{"formula": "ScPb2SbO6", "sg": "P4/mmm", "case": "-2% uniaxial strain along [110]", "xc": "GGA-PBEsol", "computed smallest direct gap [eV]": 2.063}
{"formula": "V₂S₅", "sg": "I4/mmm, no. 139", "xc": "PET-OMat-S (machine-learned potential)", "volume [Å³ per atom]": 29.6}
{"formula": "ordered K₀.₅Li₀.₅O", "sg": "P6₃/mmc, no. 194", "xc": "GGA-PBEsol", "computed band gap [eV]": 2.57}
{"formula": "ordered GeSe₀.₂₅S₀.₇₅", "sg": "Pm, no. 6", "xc": "r²SCAN", "electron effective mass [electron masses]": 0.26}
{"formula": "Ge₅SiP₆", "sg": "Cm, no. 8", "case": "+2.4% uniaxial strain along [100]", "xc": "r2SCAN+D3(BJ)", "computed band gap [eV]": 0.47}
{"formula": "Rb₂Au₂Hf₂PN₃", "sg": "Fmm2, no. 42", "xc": "HSE06", "computed smallest direct gap [eV]": 1.189}
{"formula": "zinc-blende ZnS", "sg": "F-43m", "case": "+3% biaxial strain in the (001) plane", "xc": "Stillinger-Weber (force field)", "energy relative to the unstrained cell [meV/atom]": 9.213, "mean in-plane stress, positive in tension [GPa]": 2.624}
{"formula": "AuHO₂", "case": "nanosheet, +0.75% uniaxial strain along a shortest lattice vector", "xc": "r²SCAN", "remark": "doubtful", "ionization energy [eV]": 6.71}
{"formula": "Sn₂PtS₃Se₃", "sg": "Cm, no. 8", "case": "+2.4% biaxial strain in the (001) plane, other dimensions held", "xc": "optB88-vdW", "energy relative to the unstrained cell [meV/atom]": 12.86, "mean in-plane stress, positive in tension [GPa]": 3.432}
{"formula": "MgNiO₂", "sg": "R3̄m, no. 166", "xc": "LDA", "remark": "doubtful: it includes the strain energy of another functional's geometry", "formation energy [eV per atom]": -2.05}
{"formula": "WTiRu₂O₈", "sg": "P2/m, no. 10", "xc": "GGA-PBEsol", "density of states within about 0.4 eV of the Fermi level [states/eV per atom]": 0.519}
{"formula": "rutile MgF2", "sg": "P42/mnm", "case": "-4.5% uniaxial strain along [100], other dimensions held", "measured": "unstrained MgF2 (P42/mnm): highest zone-centre phonon 515 cm⁻¹ (polarized Raman scattering at room temperature)", "xc": "SevenNet-0 (machine-learned potential)", "remark": "without LO-TO splitting", "highest zone-center phonon [cm⁻¹]": 505}
{"formula": "CdMgSn₂O₆", "sg": "R3, no. 146", "case": "+2.4% biaxial strain in the (11-20) plane", "xc": "HSE06", "computed band gap [eV]": 3.03}
{"formula": "Pt₂CoCu₉", "sg": "P4/mmm, no. 123", "xc": "PW91", "volume [Å³ per atom]": 12.5}
{"formula": "rock-salt SrTe", "measured": "smallest direct gap 3.6 eV (optical spectroscopy)", "xc": "GLLB-SC", "computed band gap [eV]": 3.56}
{"formula": "CrVO₃", "sg": "R3c, no. 161", "xc": "r²SCAN", "volume [Å³ per atom]": 9.8}
{"formula": "ordered Mo₀.₅W₀.₅S₂", "case": "nanosheet, +6% biaxial strain in its plane", "xc": "Stillinger-Weber (force field)", "remark": "without LO-TO splitting", "highest zone-center phonon [cm⁻¹]": 493}
{"formula": "orthorhombic Cu₂GeSe₃", "case": "+1% biaxial strain in the (001) plane, other dimensions held", "xc": "r²SCAN", "mean distance to the nearest neighbour [Å]": 2.401, "shortest distance from Se to its first shell of neighbours [Å]": 2.388, "longest distance from Se to its first shell of neighbours [Å]": 2.521}
{"formula": "SnSi₆Ge₇", "sg": "R3, no. 146", "xc": "PBE0@PBE", "computed smallest direct gap [eV]": 2.641}
{"formula": "Pt₂NCl", "sg": "P4̄m2, no. 115", "xc": "PET-OMAD-S (machine-learned potential)", "elastic constant C44 [GPa]": 7.14, "Poisson's ratio (Hill average)": 0.426}
{"formula": "In₅GaN₆", "sg": "Cm, no. 8", "xc": "HSE06", "computed smallest direct gap [eV]": 0.643}
{"formula": "CuNbO3", "sg": "R-3c", "measured": "CuNbO3 (C2/m): volume 13.54 Å³/atom (diffraction)", "xc": "SevenNet-l3i5+D3(BJ) (machine-learned potential)", "volume [Å³ per atom]": 11.2}
{"formula": "ordered In₁.₅Ga₀.₅O₃", "sg": "R32, no. 155", "case": "+2.25% biaxial strain in the (10-10) plane", "xc": "PBE+D3(BJ)", "electron effective mass [electron masses]": 0.15}
{"formula": "zinc-blende Si₀.₅Ge₀.₅", "sg": "F4̄3m, no. 216", "measured": "Si0.5Ge0.5 (diamond-type random alloy, Fd-3m): highest zone-centre phonon 490 cm⁻¹ (film, 300 K, Raman scattering)", "xc": "GGA-PBE", "remark": "without LO-TO splitting", "highest zone-center phonon [cm⁻¹]": 400}
{"formula": "GeZnSSe", "sg": "P6̄m2, no. 187", "case": "at 1.5 GPa", "xc": "GGA-PBE", "computed smallest direct gap [eV]": 0.405}
{"formula": "YLuO3", "sg": "R3c", "case": "-0.75% uniaxial strain along [11-20]", "xc": "PBE0", "remark": "doubtful: it includes the strain energy of another functional's geometry", "energy relative to the unstrained cell [meV/atom]": 1.053}
{"formula": "C54 RuAl₂", "xc": "PET-MAD-S 1.6 (machine-learned potential)", "lowest optical phonon at the zone centre (negative if imaginary) [cm⁻¹]": 126.7}
{"formula": "rock-salt NaBr", "case": "+4.5% biaxial strain in the (001) plane, other dimensions held", "measured": "unstrained NaBr (rock-salt, Fm-3m): band gap 7.5 eV (approximate)", "xc": "PW91", "computed smallest direct gap [eV]": 3.863}
{"formula": "H₂FeO₂", "case": "nanosheet", "xc": "r²SCAN", "magnetic moment [μB per atom]": 0.80}
{"formula": "Ni6GeSi5", "sg": "Pmm2", "xc": "LDA", "density of states within about 0.4 eV of the Fermi level [states/eV per atom]": 0.285}
{"formula": "Eu₃Nd₂Sb₃", "sg": "P6₃/mcm, no. 193", "xc": "PBE+U", "volume [Å³ per atom]": 33.2}
{"formula": "In₃Ga₂P₄As", "sg": "R3m, no. 160", "xc": "GGA-PBE", "formation energy [eV per atom]": -0.28}